DFT results

formula & symmetry & system & method & calculated band gap [eV] & experimental value \\
\hline
BiAgS & Pnma & (010)-oriented surface, film 6.6 angstroms in thickness & HSE06 hybrid DFT & 1.10 & - \\
3R-MoSSe & - & nanosheet, 2L & DFT-LDA & 0.79 & MoSSe (P3m1): optical gap 1.78 eV (film, 1 layer, 0 K, photoluminescence of the neutral exciton) \\